{"compound": "KCuTiSe2S", "space_group": "#63", "method": "r²SCAN", "ρ [g/cm^3]": 4.36, "energy above the convex hull of competing phases [meV/atom]": 27, "cohesive energy Ec [eV atom⁻¹]": 4.09}
{"compound": "Ti10Si3B17", "space_group": "#63", "system": "element: Si", "method": "r²SCAN", "E_surf for the lowest-energy termination of the most easily formed face [J/m²]": 1.77, "plan-view Si share of the lowest-surface-energy plane [%]": 80}
{"compound": "InHf4S8(1 0 0) slab", "space_group": "#216", "method": "r²SCAN", "E_surf [J/m²]": 0.43}
{"compound": "Ti2Nb3N6", "space_group": "#193", "method": "r²SCAN", "ρ [g/cm^3]": 6.48, "cohesive energy Ec [eV atom⁻¹]": 6.74, "DOS at the Fermi level [per eV per atom]": 0.282}
{"compound": "Sc3Ta2Pb2B8", "space_group": "R-3m", "method": "r²SCAN", "ρ [g/cm^3]": 8.78, "energy above the convex hull of competing phases [meV/atom]": 80, "cohesive energy Ec [eV atom⁻¹]": 6.29, "DOS at the Fermi level [per eV per atom]": 0.18}
{"compound": "InP3N6(1 0 3) slab", "space_group": "#122", "method": "r²SCAN", "E_surf [J/m²]": 1.93}
{"compound": "Cr4GeS8", "space_group": "I-4m2", "method": "r²SCAN", "E_f [eV atom⁻¹]": -0.88}
{"compound": "GdSi62P", "space_group": "#160", "method": "r²SCAN", "remark": "the magnetic order is undecided", "net magnetization [μB per atom]": 0.11}
{"compound": "Cu7Sn6Bi2", "space_group": "#164", "method": "a learned potential, on a structure that the potential relaxed and DFT didn't", "V_MLIP (MLIP-relaxed geometry, not DFT-relaxed) [Å3/atom]": 19.84, "formation energy from a machine-learning potential on its own relaxed structure without DFT relaxation [eV atom⁻¹]": -0.002, "MLP-predicted formation energy with respect to competing phases for a structure relaxed by the MLP only, without DFT [meV/atom]": 39}
{"compound": "MgZr3N4", "space_group": "#221", "system": "face: (5 1 1)", "method": "r²SCAN", "average surface energy γ_avg of the Wulff particle [J/m²]": 1.51, "fractional area of the dominant set of symmetry-equivalent faces on the Wulff polyhedron [%]": 100, "flatness of the equilibrium crystal habit": 1, "elongation of the equilibrium morphology": 1, "Wadell sphericity of the Wulff polyhedron": 0.81, "E_form (5 nm NP) [eV atom⁻¹]": -1.649}
{"compound": "CsSc3O5", "space_group": "#155", "method": "r²SCAN", "bulk modulus K [GPa]": 119}
{"compound": "In2AsSe", "space_group": "#123", "method": "r²SCAN", "E_f [eV atom⁻¹]": -0.41}
{"compound": "AgCrP2S6", "space_group": "#13", "method": "r2SCAN+rVV10", "cell volume per atom [Å3/atom]": 20.3, "experiment": "volume 20.32 Å³/atom (diffraction)"}
{"compound": "LiVMoO6", "space_group": "#2", "method": "HSE06", "calculated direct band gap [eV]": 4.35}
{"compound": "V2O5", "space_group": "#85", "method": "r2SCAN+rVV10", "self-trapping energy EST for electrons [eV]": 0.07, "electron polaron level below the CBM [eV]": 0.71}
{"compound": "CoNi2(20-21) slab", "space_group": "#194", "method": "r²SCAN", "E_surf [J/m²]": 2.36}
{"compound": "RbLuO2", "space_group": "#194", "method": "G0W0 from r2SCAN", "calculated Eg (G0W0) [eV]": 5.99}
{"compound": "Mg2Zn", "space_group": "#140", "method": "r²SCAN", "cell volume per atom [Å3/atom]": 19.4}
{"compound": "Y6Ge17", "space_group": "#189", "method": "r²SCAN", "average surface energy γ_avg of the Wulff particle [J/m²]": 0.56, "fractional area of the dominant set of symmetry-equivalent faces on the Wulff polyhedron [%]": 54, "flatness of the equilibrium crystal habit": 2.59, "elongation of the equilibrium morphology": 1, "Wadell sphericity of the Wulff polyhedron": 0.80, "E_form (5 nm NP) [eV atom⁻¹]": -0.320}
{"compound": "Ba3GaN3(0 1 1) slab", "space_group": "#12", "method": "r²SCAN", "E_surf [J/m²]": 0.52}
{"compound": "SiC(01-15) slab", "space_group": "#166", "method": "r²SCAN", "E_surf [J/m²]": 3.18, "experiment": "SiC (phase not stated): mean surface energy 2.8 J/m² (ceramic)"}
{"compound": "Sr3(BO3)2", "space_group": "#167", "method": "r2SCAN+U ΔSCF", "Stokes shift ΔS for Ce³⁺ ions [eV]": 0.38}
{"compound": "La3Al", "space_group": "#139", "method": "PBEsol", "cell volume per atom [Å3/atom]": 28.7}
{"compound": "GdY17Ga6O36(1 1 -1) slab", "space_group": "#8", "method": "r²SCAN", "E_surf [J/m²]": 0.93}